Relaxed structures from a DFT study of interstitial Au in SrBi2Ta2O9 (Cmc21)

They can include metastable forms and reference structures, such as a clean host or a free molecule. Learned potentials proposed many of the starting structures, and made any amorphous part.

A periodic cell (AuBi16O72Sr8Ta16, charge +2, net moment 1 μB), relaxed in HSE06 with forces of up to 0.12 eV/Å left:
113
Lattice="0 0 -11.1166 0 11.1055 -5.5583 12.5713 -2.7764 0" pbc="T T T"
O 10.457 8.362 -15.498
O 1.702 8.345 -15.417
O 6.286 8.483 -15.213
O 12.557 3.928 -14.065
O 8.647 4.548 -14.092
O 3.941 7.265 -14.137
Ta 10.499 4.168 -13.988
Ta 2.116 6.948 -14.013
Sr 12.558 6.937 -14.01
Bi 5.173 9.756 -13.738
Bi 5.093 4.049 -13.535
Bi 7.635 6.703 -13.513
O 1.679 2.719 -12.656
O 10.461 2.708 -12.703
O 2.103 5.487 -12.698
O 10.482 8.272 -12.713
O 10.877 5.517 -12.635
O 1.714 8.277 -12.628
O 6.386 8.356 -12.53
O 6.34 5.436 -12.396
O 6.258 2.681 -12.309
O 8.63 6.575 -11.372
O 8.62 1.007 -11.3
Ta 1.945 4.071 -11.318
O -0.001 4.397 -11.328
O 3.94 9.456 -11.337
Ta 2.041 9.701 -11.257
O 0.001 9.927 -11.278
Sr 12.531 -1.459 -11.228
Ta 10.452 1.362 -11.219
O 3.909 3.764 -11.245
Sr 12.556 4.167 -11.229
Ta 10.458 6.926 -11.226
Bi 5.075 7.639 -11.062
Bi 7.624 -1.223 -10.742
Bi 5.032 1.601 -10.69
Bi 7.492 4.31 -10.704
O 2.088 0.038 -9.926
O 10.902 0.024 -9.881
O 1.659 2.77 -9.882
O 10.5 2.806 -9.926
O 1.989 5.532 -9.907
O 10.851 5.569 -9.865
O 1.725 8.352 -9.864
O 10.464 8.368 -9.93
Au 4.121 5.339 -9.797
O 6.327 0.06 -9.564
O 6.241 5.628 -9.601
O 6.293 8.581 -9.645
O 6.301 2.825 -9.532
O 8.663 -0.983 -8.605
O 3.897 7.171 -8.562
O 12.557 -1.642 -8.534
Ta 10.5 -1.385 -8.453
O 3.927 1.692 -8.528
Ta 10.451 4.178 -8.453
O 8.62 4.501 -8.538
O 0.004 6.71 -8.537
Ta 2.067 1.404 -8.444
Sr 12.561 1.399 -8.439
Ta 1.996 6.987 -8.389
Sr 12.536 6.956 -8.446
Bi 7.643 1.207 -7.919
Bi 7.493 6.691 -7.924
Bi 5.073 9.557 -7.883
Bi 5.049 3.793 -7.658
O 2.029 -0.056 -7.158
O 10.499 2.718 -7.159
O 10.488 8.275 -7.155
O 10.882 -0.038 -7.092
O 1.695 2.747 -7.089
O 2.052 5.499 -7.128
O 10.88 5.505 -7.092
O 1.682 8.3 -7.07
O 6.353 -0.09 -6.833
O 6.268 8.17 -6.826
O 6.293 5.388 -6.729
O 6.399 2.598 -6.629
O 8.66 1.02 -5.8
O 8.63 6.555 -5.839
O 3.924 9.354 -5.797
Sr 12.553 -1.417 -5.675
Ta 10.507 1.381 -5.673
O 12.569 1.614 -5.726
O 3.921 3.769 -5.718
Ta 2.055 4.148 -5.651
Ta 10.473 6.912 -5.677
O 12.561 7.148 -5.728
Sr 12.545 4.162 -5.628
Ta 2.088 9.72 -5.645
Bi 7.679 -1.112 -5.122
Bi 7.579 4.328 -5.117
Bi 5.037 7.106 -5.141
Bi 5.053 1.494 -5.044
O 2.071 0.043 -4.387
O 10.482 2.81 -4.362
O 2.066 5.58 -4.354
O 10.876 0.017 -4.322
O 1.674 2.793 -4.302
O 10.845 5.57 -4.307
O 6.381 0.177 -3.987
O 6.303 5.659 -3.996
O 6.273 2.92 -3.94
O 12.56 -1.633 -2.973
O 8.658 -0.981 -3.016
O 3.922 1.7 -3.013
Ta 10.497 -1.378 -2.885
Ta 2.082 1.347 -2.933
Sr 12.534 1.401 -2.927
Bi 7.554 1.253 -2.329
O 2.06 -0.064 -1.598
O 10.875 -0.032 -1.521
O 6.326 -0.133 -1.229

A periodic cell (AuBi16O72Sr8Ta16, charge +1), relaxed in HSE06 with forces of up to 0.13 eV/Å left:
113
Lattice="0 0 -11.1166 0 11.1055 -5.5583 12.5713 -2.7764 0" pbc="T T T"
O 10.477 8.393 -15.528
O 1.699 8.371 -15.425
O 6.302 8.433 -15.146
O 8.678 4.541 -14.176
O 3.942 7.288 -14.152
O 0.007 6.721 -14.074
Ta 10.514 4.179 -14.004
Ta 2.11 6.969 -14.01
Sr 0.014 9.728 -14.005
Bi 5.12 3.966 -13.604
Bi 5.145 9.63 -13.605
Bi 7.595 6.736 -13.489
O 10.449 2.705 -12.734
O 2.087 5.508 -12.716
O 10.465 8.253 -12.741
O 10.888 5.507 -12.641
O 1.731 8.303 -12.638
O 6.449 5.331 -12.459
O 6.258 2.599 -12.371
O 6.307 8.252 -12.409
O 3.695 3.451 -11.584
O 8.63 0.994 -11.291
O 12.548 1.645 -11.344
Ta 1.92 4.161 -11.258
O 8.664 6.504 -11.346
O 12.565 7.18 -11.316
O 3.94 9.45 -11.285
Sr 12.548 -1.429 -11.212
Ta 10.451 1.37 -11.224
Ta 10.493 6.937 -11.226
Sr 0.003 6.965 -11.222
Ta 2.053 9.745 -11.235
Bi 4.964 7.539 -10.796
Bi 7.647 -1.289 -10.69
Bi 5.183 1.462 -10.73
Bi 7.699 4.366 -10.687
Au 4.741 4.69 -10.432
O 10.489 2.842 -9.958
O 10.435 8.396 -9.972
O 2.074 0.059 -9.945
O 10.903 0.052 -9.866
O 1.638 2.819 -9.855
O 2.006 5.603 -9.945
O 10.903 5.598 -9.864
O 1.689 8.372 -9.884
O 6.356 5.695 -9.643
O 6.296 8.572 -9.562
O 6.36 -0.004 -9.525
O 6.456 2.708 -9.515
O 8.67 -1.039 -8.619
O 8.677 4.568 -8.581
O 3.911 7.404 -8.588
O 12.552 -1.638 -8.52
Ta 2.097 1.415 -8.464
O 3.932 1.73 -8.509
O 0.001 6.715 -8.502
Ta 2.102 6.967 -8.454
Ta 10.515 -1.382 -8.447
Sr 12.565 1.411 -8.418
Ta 10.52 4.18 -8.445
Sr 0.014 9.722 -8.434
Bi 7.575 1.23 -7.967
Bi 7.545 6.733 -7.876
Bi 5.051 9.553 -7.856
Bi 4.996 3.851 -7.687
O 2.059 -0.045 -7.168
O 10.461 2.707 -7.181
O 2.155 5.502 -7.175
O 10.471 8.263 -7.187
O 10.865 -0.041 -7.078
O 1.698 2.749 -7.093
O 10.885 5.506 -7.076
O 1.697 8.296 -7.082
O 6.334 -0.107 -6.799
O 6.305 5.402 -6.764
O 6.274 8.184 -6.776
O 6.348 2.596 -6.687
O 0.024 4.423 -5.786
O 8.646 6.567 -5.832
O 12.563 7.173 -5.758
O 3.934 9.373 -5.773
O 8.657 1.025 -5.708
Sr 0.004 1.383 -5.674
Ta 10.482 1.383 -5.67
O 3.926 3.768 -5.741
Ta 2.051 4.165 -5.667
Ta 10.504 6.929 -5.676
Sr 0.012 6.95 -5.655
Ta 2.093 9.716 -5.676
Bi 7.649 -1.134 -5.117
Bi 5.071 1.482 -5.103
Bi 7.607 4.337 -5.14
Bi 5.046 7.09 -5.13
O 2.048 0.069 -4.388
O 10.533 2.836 -4.392
O 2.08 5.609 -4.384
O 10.911 0.044 -4.317
O 1.662 2.822 -4.313
O 10.882 5.6 -4.309
O 6.366 0.166 -3.977
O 6.311 2.896 -4.002
O 6.337 5.667 -4.037
O 12.537 -1.663 -3.011
O 8.667 -0.981 -3.034
O 3.899 1.754 -3.042
Ta 10.516 -1.378 -2.895
Ta 2.064 1.421 -2.891
Sr 12.536 1.426 -2.919
Bi 7.592 1.207 -2.346
O 2.076 -0.045 -1.609
O 1.533 2.73 -1.563
O 10.868 -0.041 -1.52
O 6.357 -0.128 -1.175

A periodic cell (AuBi16O72Sr8Ta16, net moment 1 μB), relaxed in HSE06 with forces of up to 0.29 eV/Å left:
113
Lattice="0 0 -11.1166 0 11.1055 -5.5583 12.5713 -2.7764 0" pbc="T T T"
O 10.489 8.361 -15.477
O 1.669 8.355 -15.426
O 6.242 8.448 -15.147
O 8.686 4.513 -14.163
O 0.047 6.632 -14.132
O 3.913 7.318 -14.147
Ta 10.52 4.172 -14.016
Ta 2.062 6.935 -14.006
Sr 0.041 9.745 -14.038
Bi 7.512 6.718 -13.542
Bi 5 9.486 -13.482
Bi 4.974 3.974 -13.438
O 10.507 2.739 -12.701
O 2.12 5.476 -12.719
O 11.087 5.493 -12.697
O 10.465 8.271 -12.695
O 1.736 2.734 -12.612
O 1.702 8.264 -12.638
O 6.216 8.14 -12.385
O 6.225 2.645 -12.293
O 6.297 5.389 -12.34
O 8.86 6.087 -11.743
O 3.915 9.328 -11.365
O 0.024 9.933 -11.353
O 8.649 1.032 -11.334
O 3.933 3.766 -11.286
O 0.016 4.388 -11.291
Ta 10.605 6.882 -11.282
Sr 12.568 -1.385 -11.218
Ta 10.487 1.367 -11.233
Ta 2.092 4.145 -11.211
Sr 0.03 6.887 -11.204
Ta 2.093 9.696 -11.229
Bi 7.513 -1.24 -10.707
Bi 4.963 1.528 -10.685
Bi 7.439 4.279 -10.714
Bi 4.989 7.123 -10.677
Au 8.251 7.53 -10.199
O 2.059 0.043 -9.942
O 10.875 0.021 -9.86
O 10.495 2.808 -9.919
O 2.106 5.616 -9.942
O 10.914 5.562 -9.871
O 1.684 8.367 -9.86
O 10.765 8.391 -9.912
O 1.682 2.81 -9.848
O 6.287 0.111 -9.584
O 6.131 8.564 -9.622
O 6.222 2.806 -9.508
O 6.203 5.592 -9.534
O 8.635 -1.034 -8.57
O 3.904 1.733 -8.578
O 12.561 -1.627 -8.506
Ta 10.479 4.169 -8.453
O 8.644 4.493 -8.499
O 0.018 6.686 -8.509
O 3.91 7.335 -8.544
Ta 10.461 -1.377 -8.449
Ta 2.06 1.393 -8.443
Sr 12.559 1.392 -8.439
Ta 2.072 6.945 -8.436
Sr 12.566 6.968 -8.44
Bi 7.446 1.25 -8.004
Bi 4.964 3.954 -7.907
Bi 5.016 9.5 -7.918
Bi 7.545 6.63 -7.7
O 2.089 -0.073 -7.166
O 2.122 5.476 -7.169
O 10.861 -0.037 -7.077
O 1.691 2.723 -7.082
O 10.515 2.727 -7.142
O 10.881 5.527 -7.095
O 1.679 8.283 -7.07
O 10.427 8.287 -7.149
O 6.244 -0.091 -6.835
O 6.224 2.629 -6.778
O 6.252 8.184 -6.761
O 6.203 5.34 -6.674
O 3.907 3.729 -5.777
O 0.025 4.397 -5.76
O 12.558 7.2 -5.771
O 8.644 1.069 -5.733
Sr 0.004 1.373 -5.67
Ta 10.496 1.377 -5.669
Ta 2.067 4.147 -5.661
Sr 12.566 4.137 -5.675
O 8.653 6.538 -5.727
Ta 10.517 6.93 -5.671
O 3.916 9.315 -5.737
Ta 2.09 9.693 -5.67
Bi 7.512 -0.95 -5.182
Bi 4.934 1.621 -5.117
Bi 7.495 4.261 -5.087
Bi 4.961 7.109 -5.104
O 2.074 0.047 -4.379
O 10.528 2.814 -4.37
O 2.146 5.592 -4.395
O 10.931 0.034 -4.315
O 1.679 2.798 -4.298
O 10.922 5.576 -4.317
O 6.253 0.222 -3.954
O 6.2 2.929 -3.978
O 6.269 5.653 -3.981
O 8.698 -0.898 -3.032
O 3.914 1.793 -3
Ta 10.502 -1.38 -2.908
Ta 2.073 1.392 -2.872
Sr 0.006 4.146 -2.865
O 0.039 1.189 -2.85
Bi 7.53 1.207 -2.312
O 2.14 -0.084 -1.61
O 10.892 -0.029 -1.519
O 6.316 -0.156 -1.217

A periodic cell (AuBi16O72Sr8Ta16, charge -1), relaxed in HSE06 with forces of up to 0.15 eV/Å left:
113
Lattice="0 0 -11.1166 0 11.1055 -5.5583 12.5713 -2.7764 0" pbc="T T T"
O 10.467 8.397 -15.487
O 1.686 8.375 -15.422
O 6.227 8.475 -15.142
O 0.058 6.641 -14.155
O 3.903 7.321 -14.162
Sr 0.112 9.83 -14.114
Ta 2.023 6.95 -13.991
Ta 10.423 4.351 -13.827
Bi 4.996 3.95 -13.475
Bi 7.551 6.643 -13.487
Bi 4.981 9.478 -13.486
O 2.099 5.484 -12.704
O 11.58 5.531 -12.677
O 10.518 8.219 -12.732
O 1.707 2.731 -12.598
O 10.529 2.829 -12.633
O 1.762 8.283 -12.614
O 9.368 5.515 -12.417
O 6.156 8.138 -12.387
O 6.236 2.625 -12.341
O 6.308 5.364 -12.326
Ta 10.671 6.755 -11.408
O 8.632 1.078 -11.343
O 3.927 3.757 -11.308
O 0.008 4.362 -11.273
O 3.928 9.347 -11.299
Sr 12.531 -1.372 -11.222
Ta 10.47 1.364 -11.234
Ta 2.092 4.141 -11.208
Ta 2.093 9.716 -11.205
O 0.045 10.01 -11.217
Sr 0.101 6.823 -11.138
Bi 7.5 -1.242 -10.702
Bi 4.995 1.555 -10.692
Bi 4.96 7.175 -10.68
Bi 7.484 4.376 -10.639
Au 8.242 7.277 -10.545
O 2.034 0.057 -9.943
O 10.494 2.78 -9.863
O 10.895 5.524 -9.903
O 2.118 5.621 -9.933
O 10.65 8.367 -9.916
O 10.839 0.027 -9.849
O 1.687 2.827 -9.829
O 1.692 8.379 -9.835
O 6.3 0.131 -9.573
O 6.174 8.524 -9.578
O 6.236 2.856 -9.531
O 6.129 5.593 -9.472
O 3.903 1.725 -8.596
O 12.558 -1.576 -8.506
O 8.619 -1.047 -8.529
O 8.639 4.509 -8.473
O 0.013 6.687 -8.496
O 3.897 7.361 -8.521
Ta 10.45 -1.353 -8.415
Ta 2.067 1.414 -8.434
Sr 12.528 1.383 -8.401
Ta 10.474 4.163 -8.433
Ta 2.067 6.948 -8.406
Sr 12.528 6.962 -8.45
Bi 7.455 1.226 -7.962
Bi 4.971 3.999 -7.932
Bi 5.018 9.531 -7.911
Bi 7.487 6.694 -7.761
O 2.084 -0.071 -7.166
O 2.126 5.467 -7.165
O 1.693 2.723 -7.06
O 10.493 2.75 -7.095
O 10.878 5.527 -7.069
O 10.434 8.292 -7.131
O 10.823 -0.037 -7.049
O 1.659 8.28 -7.049
O 6.247 -0.105 -6.808
O 6.186 2.617 -6.807
O 6.175 5.404 -6.734
O 6.255 8.229 -6.749
O 8.633 6.55 -5.766
O 3.908 9.355 -5.75
Sr 12.535 -1.382 -5.655
O 8.623 1.074 -5.687
O 3.896 3.734 -5.741
O 0.006 4.415 -5.741
Ta 10.482 6.951 -5.651
O 12.537 7.19 -5.738
Ta 2.084 9.71 -5.68
Ta 10.468 1.449 -5.577
Ta 2.064 4.161 -5.638
Sr 12.512 4.164 -5.595
Bi 7.512 -1.024 -5.147
Bi 4.942 1.61 -5.148
Bi 7.524 4.257 -5.131
Bi 4.964 7.097 -5.071
O 2.13 0.086 -4.377
O 2.16 5.607 -4.393
O 10.912 0.038 -4.293
O 1.647 2.82 -4.274
O 10.509 2.825 -4.284
O 10.846 5.636 -4.216
O 6.243 0.188 -3.958
O 6.212 2.906 -4.009
O 6.282 5.655 -4
O 8.583 4.386 -3.237
O 8.657 -1.004 -3.071
Ta 10.485 -1.43 -2.955
O 3.901 1.819 -2.986
O 0.018 1.169 -2.875
Ta 2.061 1.41 -2.876
Sr 12.518 1.412 -2.847
Bi 7.525 1.222 -2.337
O 2.106 -0.079 -1.619
O 10.842 -0.009 -1.525
O 6.322 -0.143 -1.215

A periodic cell (AuBi16O72Sr8Ta16, charge +5), relaxed in DD-RSH-CAM with forces of up to 0.10 eV/Å left:
113
Lattice="0 0 -11.1166 0 11.1055 -5.5583 12.5713 -2.7764 0" pbc="T T T"
O 1.821 8.342 -15.488
O 10.496 8.299 -15.439
O 6.281 8.498 -15.169
O 3.963 7.247 -14.166
Ta 10.515 4.112 -14.087
O 8.651 4.385 -14.101
O 0.023 6.804 -14.116
Sr 0.089 9.694 -14.125
Ta 2.104 6.96 -14.037
Bi 5.059 9.51 -13.58
Bi 7.531 6.758 -13.447
Bi 4.994 3.978 -13.345
O 10.587 2.789 -12.659
O 2.046 5.522 -12.719
O 10.835 5.569 -12.727
O 1.747 8.326 -12.679
O 10.521 8.345 -12.628
O 6.221 8.15 -12.47
O 6.266 2.614 -12.323
O 6.383 5.407 -12.212
O 8.68 1.015 -11.378
O 3.905 3.759 -11.387
Ta 10.691 6.849 -11.362
O 12.566 1.614 -11.253
Sr 0.092 6.894 -11.29
O 3.997 9.276 -11.308
O 0 9.959 -11.262
Sr 0.061 1.352 -11.21
Ta 10.518 1.43 -11.192
Ta 2.054 4.139 -11.245
Ta 2.195 9.691 -11.241
O 8.657 6.678 -11.079
Bi 7.652 -1.158 -10.651
Bi 4.959 1.577 -10.694
Bi 5.104 7.197 -10.738
Bi 7.565 4.379 -10.631
O 10.925 5.487 -9.968
O 2.15 0.007 -9.945
O 10.893 -0.01 -9.915
O 1.718 2.781 -9.905
O 10.397 2.788 -9.857
O 2.071 5.572 -9.936
O 1.712 8.338 -9.915
O 10.442 8.189 -9.798
O 6.346 0.2 -9.651
Au 8.489 8.107 -9.7
O 6.513 8.384 -9.684
O 6.241 2.914 -9.581
O 6.429 5.733 -9.399
O 8.685 -1.035 -8.62
O 0.036 1.135 -8.553
O 3.918 1.803 -8.604
O 12.561 3.927 -8.559
O 3.951 7.309 -8.633
Ta 10.506 -1.384 -8.492
Ta 2.068 1.368 -8.474
Sr 0.049 4.164 -8.499
Ta 10.641 4.224 -8.464
Ta 2.151 6.961 -8.497
Sr 0.09 9.748 -8.501
O 8.681 4.771 -8.433
Bi 7.425 1.447 -8.17
Bi 5.213 9.441 -7.928
Bi 4.815 3.863 -7.842
Bi 7.455 6.313 -7.672
O 2.069 5.524 -7.16
O 11 5.586 -7.153
O 2.103 -0.05 -7.139
O 10.887 0 -7.135
O 1.707 2.75 -7.131
O 10.556 2.811 -7.115
O 1.712 8.311 -7.142
O 10.749 8.384 -7.069
O 6.327 -0.069 -7.016
O 6.137 2.565 -6.852
O 6.404 7.954 -6.95
O 6.204 5.227 -6.577
O 8.716 6.634 -6.108
O 3.995 9.376 -5.972
O 8.644 1.198 -5.866
Ta 10.562 1.391 -5.758
O 3.891 3.763 -5.821
Sr 0.042 1.401 -5.742
O 12.568 1.578 -5.741
Ta 2.055 4.163 -5.698
Ta 10.629 6.949 -5.72
Sr 0.07 6.953 -5.699
Ta 2.176 9.693 -5.743
O 0.026 9.878 -5.645
Bi 7.646 -0.632 -5.528
Bi 4.95 1.616 -5.082
Bi 5.063 7.049 -5.024
Bi 7.56 4.193 -4.936
O 2.143 0.015 -4.368
O 10.759 -0.031 -4.38
O 10.781 5.53 -4.382
O 2.051 5.57 -4.37
O 10.561 2.749 -4.336
O 1.713 2.791 -4.345
O 6.392 0.256 -4.145
O 6.188 2.947 -3.983
O 6.417 5.746 -3.922
O 12.563 -1.605 -3.128
O 8.699 -1.431 -2.964
O 3.919 1.811 -2.967
Ta 2.101 1.424 -2.924
Sr 0.047 4.24 -2.929
Ta 10.662 -1.297 -2.84
Bi 7.529 1.243 -2.253
O 1.975 -0.014 -1.6
O 10.896 0.048 -1.585
O 1.642 2.754 -1.571
O 6.383 -0.216 -1.279

A periodic cell (AuBi16O72Sr8Ta16, charge +4, net moment 1 μB), relaxed in DD-RSH-CAM with forces of up to 0.21 eV/Å left:
113
Lattice="0 0 -11.1166 0 11.1055 -5.5583 12.5713 -2.7764 0" pbc="T T T"
O 10.474 8.338 -15.493
O 1.706 8.335 -15.446
O 6.249 8.533 -15.205
O 3.913 7.276 -14.162
O 12.561 3.954 -14.098
O 8.654 4.522 -14.122
Ta 10.505 4.168 -14.003
Ta 2.088 6.948 -14.027
Sr 12.542 6.932 -14.034
Bi 5.176 9.773 -13.703
Bi 5.104 4.024 -13.487
Bi 7.621 6.706 -13.479
O 1.749 2.749 -12.683
O 10.523 2.736 -12.689
O 2.071 5.522 -12.668
O 10.865 5.536 -12.666
O 1.707 8.297 -12.659
O 10.524 8.294 -12.699
O 6.314 8.296 -12.555
O 6.376 5.39 -12.417
O 6.225 2.66 -12.241
O 8.637 6.569 -11.374
O 3.934 9.497 -11.416
Sr 12.527 -1.465 -11.254
O 8.648 1.016 -11.33
Ta 1.923 4.057 -11.347
Sr 12.536 4.191 -11.267
O 0.038 4.422 -11.265
Ta 2.018 9.709 -11.286
O 0.014 9.894 -11.273
Ta 10.468 1.368 -11.227
Ta 10.457 6.928 -11.232
O 3.935 3.912 -11.079
Bi 5.011 7.709 -11.073
Bi 7.619 -1.218 -10.686
Bi 7.437 4.34 -10.695
Bi 5.03 1.581 -10.623
O 2.124 0.031 -9.899
O 10.899 0.01 -9.907
O 1.661 2.744 -9.923
O 10.512 2.788 -9.916
O 10.851 5.563 -9.889
O 1.807 8.322 -9.898
O 10.502 8.355 -9.914
O 2.139 5.466 -9.847
Au 4.094 5.37 -9.733
O 6.228 8.625 -9.68
O 6.334 0.11 -9.573
O 6.075 5.571 -9.637
O 6.227 2.88 -9.459
O 8.681 -0.992 -8.611
O -0.001 1.144 -8.562
O 8.634 4.503 -8.569
O 0.037 6.712 -8.633
O 3.9 6.952 -8.559
Ta 10.516 -1.389 -8.467
Sr 12.533 1.407 -8.469
O 3.91 1.833 -8.482
Ta 10.442 4.187 -8.477
Sr 12.528 6.984 -8.474
Ta 2.017 1.429 -8.448
Ta 1.934 7.014 -8.381
Bi 7.709 1.145 -7.842
Bi 7.466 6.673 -7.84
Bi 5.083 9.556 -7.808
Bi 5.11 3.659 -7.663
O 10.56 2.746 -7.151
O 2.005 -0.012 -7.144
O 10.892 -0.025 -7.123
O 1.638 2.774 -7.124
O 10.91 5.516 -7.129
O 1.938 5.553 -7.095
O 1.692 8.339 -7.105
O 10.558 8.309 -7.147
O 6.423 -0.165 -6.836
O 6.28 5.274 -6.791
O 6.251 8.141 -6.805
O 6.389 2.508 -6.609
O 3.898 3.774 -5.906
O 8.644 6.573 -5.934
O 8.69 1.01 -5.821
O 3.907 9.358 -5.81
Sr 12.543 -1.42 -5.682
Ta 10.527 1.385 -5.683
Ta 2.01 4.16 -5.681
O 0.005 4.363 -5.695
Ta 10.494 6.913 -5.7
O 12.565 7.136 -5.71
Sr 12.533 4.166 -5.634
Ta 2.077 9.739 -5.636
Bi 7.678 -1.129 -5.058
Bi 4.996 7.129 -5.059
Bi 5.048 1.456 -4.971
Bi 7.554 4.308 -5.04
O 2.053 0.008 -4.369
O 10.506 2.79 -4.356
O 10.875 0.01 -4.343
O 1.736 2.779 -4.341
O 2.074 5.544 -4.337
O 10.819 5.561 -4.341
O 6.421 0.203 -3.974
O 6.313 5.687 -3.995
O 6.214 2.959 -3.925
O 8.684 -0.966 -2.99
O 0.014 1.195 -2.985
Ta 2.078 1.329 -2.955
Sr 12.542 1.404 -2.961
O 3.927 1.652 -3.016
Ta 10.519 -1.36 -2.892
Bi 7.567 1.229 -2.261
O 2.024 -0.03 -1.574
O 10.914 0 -1.541
O 6.331 -0.151 -1.214

A periodic cell (AuBi16O72Sr8Ta16, charge +3), relaxed in DD-RSH-CAM with forces of up to 0.14 eV/Å left:
113
Lattice="0 0 -11.1166 0 11.1055 -5.5583 12.5713 -2.7764 0" pbc="T T T"
O 1.698 8.366 -15.463
O 10.522 8.378 -15.476
O 6.242 8.488 -15.108
O 12.564 3.966 -14.103
O 8.673 4.605 -14.1
Sr 12.558 6.99 -14.054
O 3.902 7.314 -14.12
Ta 10.52 4.2 -13.997
Ta 2.057 6.99 -14.05
Bi 7.728 6.626 -13.68
Bi 4.913 3.817 -13.418
Bi 5.118 9.571 -13.408
O 1.607 2.773 -12.665
O 10.498 2.774 -12.701
O 2.063 5.567 -12.684
O 10.946 5.565 -12.664
O 1.72 8.319 -12.671
O 10.582 8.323 -12.694
O 6.489 8.325 -12.384
O 6.229 2.638 -12.299
O 6.429 5.601 -12.31
O 3.835 3.753 -11.405
O 8.752 6.555 -11.417
O 8.65 1.06 -11.328
O 12.554 1.636 -11.327
Ta 1.999 4.134 -11.265
Sr 12.524 4.157 -11.252
O 3.868 9.316 -11.349
Ta 1.999 9.877 -11.286
O 0.064 9.98 -11.255
Sr 12.517 -1.401 -11.229
Ta 10.494 1.384 -11.229
Ta 10.506 6.953 -11.236
Au 6.371 7.031 -10.921
Bi 3.58 7.199 -10.88
Bi 7.55 -1.192 -10.593
Bi 5.004 1.541 -10.59
Bi 7.611 4.133 -10.578
O 2.065 5.594 -9.95
O 1.792 8.252 -10.031
O 10.879 0.039 -9.878
O 2.081 0.057 -9.927
O 1.636 2.822 -9.884
O 10.543 2.822 -9.93
O 10.903 5.598 -9.868
O 10.514 8.388 -9.92
O 6.451 5.624 -9.574
O 6.502 8.457 -9.563
O 6.294 0.118 -9.5
O 6.271 2.863 -9.512
O 3.811 7.279 -8.751
O 8.664 -1.019 -8.585
O 3.883 1.813 -8.605
O 8.66 4.38 -8.604
O 0.028 6.739 -8.572
O 0.007 1.191 -8.534
Ta 2.037 1.483 -8.483
Ta 10.5 4.196 -8.463
Ta 10.493 -1.352 -8.447
Sr 12.515 1.407 -8.442
Sr 12.528 7.004 -8.435
Ta 1.96 6.94 -8.33
Bi 7.53 1.244 -7.86
Bi 5.069 9.495 -7.851
Bi 4.981 3.999 -7.818
Bi 7.562 6.766 -7.77
O 2.089 0 -7.174
O 10.851 0.006 -7.096
O 1.672 2.77 -7.1
O 10.594 2.776 -7.148
O 2.057 5.521 -7.129
O 10.862 5.545 -7.112
O 1.658 8.338 -7.114
O 10.534 8.319 -7.148
O 6.348 5.344 -6.766
O 6.231 8.119 -6.775
O 6.304 -0.059 -6.73
O 6.217 2.633 -6.745
O 3.892 9.37 -5.888
O 8.656 1.154 -5.801
O 3.888 3.821 -5.85
O 8.668 6.629 -5.781
O 0.01 9.955 -5.754
Sr 12.497 -1.326 -5.675
Ta 10.493 1.425 -5.671
O 0.01 4.394 -5.737
Ta 10.503 6.952 -5.668
Ta 2.07 9.76 -5.665
Ta 2.049 4.141 -5.634
Sr 12.516 4.169 -5.625
Bi 7.642 -1.087 -5.055
Bi 5.067 1.529 -5.129
Bi 7.488 4.255 -5.139
Bi 5.026 7.111 -5.013
O 10.516 2.854 -4.362
O 2.063 5.588 -4.359
O 2.132 0.061 -4.347
O 10.857 0.057 -4.327
O 1.688 2.798 -4.32
O 10.879 5.608 -4.319
O 6.334 0.168 -3.983
O 6.202 2.924 -4.022
O 6.391 5.713 -4.036
O 8.676 -0.966 -2.988
O 0.011 1.19 -2.997
Ta 10.499 -1.35 -2.892
Ta 2.037 1.426 -2.872
Sr 12.529 1.433 -2.905
O 3.878 1.905 -2.91
Bi 7.532 1.188 -2.259
O 2.046 -0.01 -1.598
O 10.883 -0.002 -1.539
O 6.311 -0.177 -1.204
